With PBEsol, we obtain for Zn at the In position in ordered In<sub>0.75</sub>Ga<sub>0.25</sub>N (P-43m) (1 in every 12 substituted) (remark: doubtful) a substitution energy of 1.21 eV. With PET-OMat-S+D3(BJ) (machine-learned potential), we obtain for YInTe2Cl2 (Pc) a mean atomic volume of 33.2 Å³/atom. Calculations on gallium(III) phosphide(110) surface (t<sub>film</sub> = 17.3 Å) with PBEsol yield a surface energy σ of 0.88 J m-2. When the (110) surface of GaP (F-43m) is measured, the surface energy is 1.5 J/m² (single crystal, (110) face, indentation bend fracture). With PBEsol, we obtain for selenium (Pm-3m) a mean atomic volume of 21.6 Å³/atom. In experiments on Se (P21/c), the volume is 30.28 Å³/atom (diffraction). With PBEsol, we obtain for ordered Sn<sub>0.5</sub>Si<sub>0.5</sub>O<sub>2</sub>(010) surface (Cmmm) (t<sub>film</sub> = 12.9 Å) a surface energy σ of 1.24 J m-2. With LDA, we obtain for a neutral Te monovacancy (site 1 of 8) in Ge<sub>2</sub>BiSb<sub>3</sub>Te<sub>8</sub> (P1) (28-atom supercell, elemental reference states) (remark: doubtful: it includes the strain energy of another functional's geometry) a formation energy E<sub>f</sub> of 0.79 eV. Calculations on ordered Na<sub>0.5</sub>Li<sub>0.5</sub>Ta<sub>0.5</sub>Nb<sub>0.5</sub>O<sub>3</sub> (C2) with SevenNet-l3i5 (machine-learned potential) yield a formation energy from the elements of -2.53 eV per atom. Calculations on thallium monoselenide(10-10) surface (P6<sub>3</sub>/mmc) (t<sub>film</sub> = 13.5 Å) with PBE yield a surface energy σ of 0.10 J m-2. With r2SCAN0, we obtain for the neutral Li interstitial in beta-silicon nitride (P6<sub>3</sub>/m) (28-atom host supercell) a computed gap between the highest occupied and lowest unoccupied levels of 0.000 eV. Calculations on a substitutional Sb dopant in rhombohedral bismuth (Sb doping level: 12.5%) with WC (remark: doubtful) yield an average DOS within approximately ±0.4 eV of the Fermi level of 0.216 states/eV per atom. With PBE, we obtain for FeCo<sub>3</sub>B<sub>2</sub>(110) surface (Fmm2) (t<sub>film</sub> = 3.6 Å) a WF of 4.40 eV. With LDA, we obtain for As at the S position (site 3 of 4) in ordered Hg<sub>0.25</sub>Zn<sub>0.75</sub>S (Pm) (1-in-16 substitution, +2% biaxial epitaxial strain on (010), i.e. {11-20} referred to the hexagonal parent cell) (remark: doubtful: it includes the strain energy of another functional's geometry) a substitution energy of 2.51 eV.